{"compound": "HfTa2SiC4", "space_group": "P3m1", "method": "r²SCAN-L", "volume [Å³ per atom]": 13.7}
{"compound": "NbW5Mo intermetallic", "space_group": "Fmm2", "system": "(001) biaxial strain, ε = +0.75%", "method": "DFT (PBEsol)", "volume [Å³ per atom]": 16.0}
{"compound": "Ba4Mo2SO7", "space_group": "C2/m", "method": "PET-MAD-S 1.6 (machine-learned potential)", "volume [Å³ per atom]": 16.8}
{"compound": "silica", "space_group": "P6322", "system": "-2.4% strain applied along the [0001] axis", "measured": "unstrained SiO2 (P3221): volume 12.56 Å³/atom (diffraction)", "method": "r2SCAN meta-GGA", "volume [Å³ per atom]": 15.7}
{"compound": "palladium disulfide", "space_group": "Pnnm", "system": "(100) biaxial strain, ε = +2.4%", "measured": "unstrained PdS2 (Pbca): volume 18.99 Å³/atom (diffraction)", "method": "DFT (PBEsol)", "volume [Å³ per atom]": 17.5}
{"compound": "In2Ga3Al3As8", "space_group": "P3m1", "system": "P3m1 order with 20% unlike pairs", "method": "PET-MAD-S 1.6+D3(BJ) (machine-learned potential)", "volume [Å³ per atom]": 23.9}
{"compound": "CaSc2In4", "space_group": "I4/mmm", "method": "DFT (PBEsol)", "volume [Å³ per atom]": 24.0}
{"compound": "W2Ru2Cu3Ni intermetallic", "space_group": "Cm", "method": "r2SCAN meta-GGA", "volume [Å³ per atom]": 13.0}
{"compound": "ordered Sc0.6Ga0.4N", "space_group": "I-4m2", "system": "(001) biaxial strain, ε = -2.4%", "method": "PET-MAD-S 1.6+D3(BJ) (machine-learned potential)", "volume [Å³ per atom]": 12.7}
{"compound": "Nb2Fe3Co intermetallic", "space_group": "R-3m", "method": "r2SCAN meta-GGA", "volume [Å³ per atom]": 13.6}
{"compound": "antiperovskite FeCo3N", "system": "+2.4% strain applied along the [110] axis", "method": "DFT (PBEsol)", "volume [Å³ per atom]": 10.1}
{"compound": "In2GaBP4", "space_group": "P1", "method": "r2SCAN meta-GGA", "volume [Å³ per atom]": 20.3}
{"compound": "cesium ytterbium selenide CsYbSe2", "space_group": "P63/mmc", "measured": "volume 30.84 Å³/atom (153 K, diffraction)", "method": "HSE06 hybrid DFT", "volume [Å³ per atom]": 31.3}
{"compound": "SrZn5Bi4 intermetallic", "space_group": "P-3m1", "method": "SevenNet-l3i5 (machine-learned potential)", "volume [Å³ per atom]": 28.0}
{"compound": "chlorine", "space_group": "Cmce", "system": "P = 1.5 GPa", "measured": "Cl (Cmce) at ambient pressure: volume 28.35 Å³/atom (100 K, diffraction)", "method": "r²SCAN+D3(BJ)", "volume [Å³ per atom]": 23.5}
{"compound": "gallium aluminum arsenide GaAl2As3", "space_group": "P3m1", "method": "DFT (PBEsol)", "volume [Å³ per atom]": 23.0}
{"compound": "ordered Hf0.75Zr0.25O2", "space_group": "Pmmm", "method": "MACE-MPA-0 (machine-learned potential)", "volume [Å³ per atom]": 11.0}
{"compound": "barium strontium hafnium oxide BaSrHf2O6", "space_group": "P4/mmm", "method": "DFT (PBEsol)", "volume [Å³ per atom]": 14.0}
{"compound": "tin manganese telluride Sn2MnTe4", "space_group": "R-3m", "method": "r²SCAN+rVV10", "volume [Å³ per atom]": 30.1}
{"compound": "YbPd3B", "space_group": "Pm-3m", "measured": "volume 13.66 Å³/atom (diffraction)", "method": "PET-OMat-S (machine-learned potential)", "volume [Å³ per atom]": 15.7}
{"compound": "hafnium tin selenide HfSn4Se10", "space_group": "P-3m1", "system": "(0001) biaxial strain, ε = +0.75%", "method": "r²SCAN+D3(BJ)", "volume [Å³ per atom]": 26.3}
{"compound": "Pb4Si7C", "space_group": "Pm", "method": "PET-OMAD-S (machine-learned potential)", "volume [Å³ per atom]": 22.6}
{"compound": "HfZr2SiC4", "space_group": "P3m1", "system": "P = 10 GPa", "method": "r2SCAN meta-GGA", "volume [Å³ per atom]": 14.0}
{"compound": "indium silver cobalt antimonide In3Ag2Co2Sb3", "space_group": "P3m1", "method": "r²SCAN+SOC", "volume [Å³ per atom]": 21.3}
{"compound": "G-phase MnAl12", "system": "P = 5 GPa", "method": "DFT (PBEsol)", "volume [Å³ per atom]": 15.0}
{"compound": "Ca4N4ClF", "space_group": "C2", "method": "SevenNet-l3i5 (machine-learned potential)", "volume [Å³ per atom]": 16.7}
{"compound": "CsCuF6", "space_group": "R-3", "method": "r2SCAN meta-GGA", "remark": "doubtful: two programs disagree under PBEsol", "volume [Å³ per atom]": 16.4}
{"compound": "strontium zinc yttrium telluride SrZn2YTe4", "space_group": "P2/m", "method": "r²SCAN+SOC", "volume [Å³ per atom]": 29.8}
{"compound": "C13H6F3I2N", "space_group": "P212121", "system": "P = 2 GPa", "measured": "C13H6F3I2N (P212121) at ambient pressure: volume 13.91 Å³/atom (120 K, diffraction)", "method": "rVV10", "volume [Å³ per atom]": 12.1}
{"compound": "Co2Ni3Pd3", "space_group": "P2/m", "system": "-2% uniaxial strain along [010]", "method": "EAM (force field)", "volume [Å³ per atom]": 12.6}
{"compound": "Sn7Si2C3", "space_group": "P3m1", "system": "P = 6 GPa", "method": "r2SCAN meta-GGA", "volume [Å³ per atom]": 19.5}
{"compound": "ordered Cd0.25Mg0.75Se", "space_group": "I-42m", "method": "MACE-MPA-0 (machine-learned potential)", "volume [Å³ per atom]": 27.8}